DFT results

Within HSE06, ordered W<sub>0.5</sub>Mo<sub>0.5</sub>S<sub>2</sub> (space group Cmm2) is found to have a calculated band gap E<sub>g</sub> of 1.5 eV. In the lab, W0.5Mo0.5S2 (alloy, P63/mmc) shows a band gap of 1.4 eV (photoluminescence at ambient conditions). Within r2SCAN, CaAg4F7 (space group P-1) is found to have a calcium electric field gradient (V<sub>zz</sub>) of -1.91 ×10²¹ V/m², an electric field gradient asymmetry η at the calcium nucleus of 0.74, an abs(C<sub>Q</sub>) for Ca of 1.89 MHz and a highest NQR transition frequency for Ca of 0.381 MHz. Sn-119 Mossbauer data on Mg-Rh-Pt-Sn compound MgRhPtSn (space group I-4m2) was studied in r2SCAN, where its isomer shift at Sn nuclei (CaSnO<sub>3</sub> or SnO<sub>2</sub> standard) equals 1.29 mm/s, its QS(Sn) equals 0.22 mm/s, its tin electric field gradient (V<sub>zz</sub>) equals -2.64 ×10²¹ V/m² and its electric field gradient asymmetry η at the tin nucleus equals 0.00. the Ba-Pd-Sn compound Ba<sub>2</sub>PdSn (space group R3m) was studied in r²SCAN+rVV10, where its width of the hyperbolic frequency range equals 0.00 eV and its interband ε<sub>2</sub> averaged over 800–2500 nm equals 23. Within r²SCAN+rVV10, Tl<sub>2</sub>PbNb<sub>2</sub>O<sub>7</sub> (thallium lead niobium oxide) (space group C2/m) is found to have a 6p orbital population per Pb atom (occupied states) of 0.8, an occupied Pb 6p band centre relative to the VBM of -3.77 eV, a 4d orbital population per Nb atom (occupied states) of 2.5, an occupied Nb 4d band centre relative to the VBM of -4.36 eV, a 2p orbital population per O atom (occupied states) of 4.9 and an occupied O 2p band centre relative to the VBM of -2.81 eV. Within r²SCAN+rVV10, DyIBr<sub>2</sub> (space group C2/m) is found to have a hole density-of-states effective mass of 1.5 m_0, an effective density of states in the valence band at 300 K of 4.5e+19 cm⁻³ and a ΔE(VB1–VB2) of 0.08 eV. Within r2SCAN, MgAu<sub>5</sub>Sb (magnesium gold antimonide) (space group P4/mmm) is found to have a reflectivity at 450 nm of 66 %, a reflectivity at 550 nm of 72 %, a reflectivity at 633 nm of 80 % and a reflectivity at 650 nm of 81 %. Ba<sub>2</sub>LaMoO<sub>6</sub> (barium lanthanum molybdenum oxide) (space group C2/m) was studied in r²SCAN+U, where its Weiss temperature θ<sub>W</sub> equals -42 K. Within r²SCAN+rVV10, Th<sub>2</sub>Ga<sub>2</sub>Te (thorium gallium telluride) (space group R-3m) is found to have a ρλ along the worst axis of 43.6 ×10⁻¹⁶ Ω m². Within r²SCAN + SOC, KLiPbF6 (space group P-31c) is found to have a valence-band spin splitting of 0.00 meV, an α (VB spin splitting) of 0.00 eV Å, a spin-splitting energy ΔE (CB) of 0.00 meV and a conduction-band spin-splitting coefficient α of 0.00 eV Å. Sr<sub>3</sub>Pd<sub>4</sub>Sb<sub>4</sub> (strontium palladium antimonide) (space group Immm) was studied in r²SCAN+rVV10, where its density of states at the Fermi energy equals 0.41 per eV per atom. Within r2SCAN, Hf<sub>2</sub>TiPd<sub>4</sub>As<sub>4</sub> (hafnium titanium palladium arsenide) (space group Pm) is found to have an elastic constant C<sub>11</sub> of 170 GPa, an elastic constant C<sub>12</sub> of 106 GPa, an elastic constant C<sub>13</sub> of 96.4 GPa, an elastic constant C<sub>22</sub> of 199 GPa, an elastic constant C<sub>23</sub> of 120 GPa and an elastic constant C<sub>33</sub> of 246 GPa. Within r2SCAN, ZrAgZn (space group C2/m) is found to have an imaginary part of the dielectric constant due to interband transitions at 0.5 eV of 61, an imaginary part of the dielectric constant due to interband transitions at 0.75 eV of 43, an imaginary part of the dielectric constant due to interband transitions at 1 eV of 29, an imaginary part of the dielectric constant due to interband transitions at 1.25 eV of 26, an imaginary part of the dielectric constant due to interband transitions at 1.5 eV of 26 and an imaginary part of the dielectric constant due to interband transitions at 2 eV of 19. Within r2SCAN, La2YFeSn (space group P4/mmm) is found to have an elastic constant C<sub>11</sub> of 103 GPa, an elastic constant C<sub>12</sub> of 33.8 GPa, an elastic constant C<sub>13</sub> of 34.8 GPa, an elastic constant C<sub>33</sub> of 102 GPa, an elastic constant C<sub>44</sub> of 43.0 GPa and an elastic constant C<sub>66</sub> of 33.7 GPa. RbNiRhS<sub>3</sub> (rubidium nickel rhodium sulfide) (space group P2<sub>1</sub>/m) was studied in r2SCAN, where its m<sub>e</sub>* equals 10.00 m_0. SrPt4Ge2 (space group P42/mnm) was studied in r2SCAN, where its imaginary part of the dielectric constant due to interband transitions at 3 eV equals 12 and its imaginary part of the dielectric constant due to interband transitions at 5 eV equals 6.0. La<sub>4</sub>Mn<sub>5</sub>Si<sub>4</sub>O<sub>22</sub> (space group C2/m) was studied in r²SCAN+U, where its m<sub>e</sub>* equals 12.00 m_0. SiOCl2 (space group P-1) was studied in r²SCAN+rVV10, where its effective mass of electrons at an angle of 15° to the normal of the (100) plane equals 0.46 m_0, its m<sub>e</sub>* at 16° from b equals 0.59 m_0 and its electron m* at 11° relative to the a–b plane normal equals 0.64 m_0. Within r²SCAN+rVV10, SeIBr (space group Cm) is found to have an E_above_hull of 25 meV/atom, an E<sub>coh</sub> per atom of 1.92 eV atom⁻¹, a mass density of 4.34 g/cm^3 and a formation energy per atom including spin-orbit coupling of -0.046 eV atom⁻¹. monoclinic sodium magnesium uranium sulfide Na₃Mg₂US₆ (space group #12) was studied in HSE06, where its calculated E<sub>g</sub>^dir equals 2.98 eV. Within r²SCAN+rVV10, RbNaNpCl5 (space group C2/c) is found to have an electron effective mass m<sub>e</sub>* at 2° from c of 41 m_0. Ca<sub>6</sub>Sb<sub>3</sub>O<sub>2</sub> (space group I4/mmm) was studied in r²SCAN+rVV10 (remark: metallic, and in good metals electrons carry most of the heat), where its Pugh's ratio B/G equals 2.25, its longitudinal speed of sound equals 4.70 km/s, its transverse sound velocity equals 2.48 km/s, its average sound speed v<sub>avg</sub> equals 2.78 km/s, its Debye temp. equals 283 K and its minimum lattice thermal conductivity equals 0.63 W/(m K). Within r2SCAN, La4Ni3Cu (space group Pmm2) is found to have a CIELAB lightness L* of 80, an a* value of 0.00, a colour coordinate b* of 2 and a C* value in CIELAB color space of 2. Within r²SCAN shifted to the HSE06 gap, orthorhombic Cu<sub>8</sub>SiS<sub>6</sub> is found to have a calculated offset of the absorption onset above the band gap of 0.09 eV, a direct absorption onset at α = 10 μm⁻¹ of 2.87 eV, a direct absorption coefficient at 589 nm of 1.1 per μm and an ideal PCE at 0.5 μm absorber thickness (direct transitions only) of 19.9 %. Ru<sub>12</sub>Zn<sub>2</sub>P<sub>7</sub> (ruthenium zinc phosphide) (space group P-6) was studied in r2SCAN, where its avg. Bader vol. (Ru) equals 14.4 Å³, its avg. Bader vol. (Zn) equals 13.3 Å³ and its avg. Bader vol. (P) equals 12.4 Å³. LaPtZn<sub>2</sub>Ge (lanthanum platinum zinc germanide) (space group Imm2) was studied in r2SCAN, where its ρλ along the worst axis equals 16.4 ×10⁻¹⁶ Ω m². Within r²SCAN+rVV10, C<sub>28</sub>H<sub>24</sub>N<sub>2</sub>O<sub>4</sub>S<sub>4</sub> (space group P-1) is found to have a 2p orbital population per N atom (occupied states) of 3.0, an occupied N 2p band centre relative to the VBM of -5.47 eV, a 3p orbital population per S atom (occupied states) of 3.7 and an occupied S 3p band centre relative to the VBM of -4.35 eV. Within r2SCAN, Sr<sub>3</sub>Mn<sub>2</sub>GaO<sub>9</sub> (strontium manganese gallium oxide) (space group P-3m1) is found to have a mean Mn spin magnetic moment including the spin polarization it induces of 3.46 μ_B. URu3B2 (space group P6/mmm) was studied in r2SCAN, where its avg. Bader vol. (U) equals 18.5 Å³, its avg. Bader vol. (Ru) equals 14.6 Å³ and its avg. Bader vol. (B) equals 7.5 Å³. Within r2SCAN, the Ba-In-Sn compound BaIn<sub>3</sub>Sn (space group Cmcm) is found to have a reflectivity at 450 nm of 64 %, a reflectivity at 550 nm of 63 %, a reflectivity at 633 nm of 59 % and a reflectivity at 650 nm of 59 %. Within r2SCAN, the La-Mg-Pt compound LaMg<sub>9</sub>Pt<sub>2</sub> (space group I4<sub>1</sub>/amd) is found to have a density of states at the Fermi level with spin-orbit coupling of 0.59 per eV per atom and a spin-orbit-corrected cohesive energy E<sub>coh</sub> of 2.88 eV atom⁻¹. cubic zirconium monophosphide was studied in r2SCAN, where its ε<sub>1</sub> at 633 nm equals -0.48 and its absorptive part ε<sub>2</sub> of the complex permittivity for 633 nm light equals 6.9.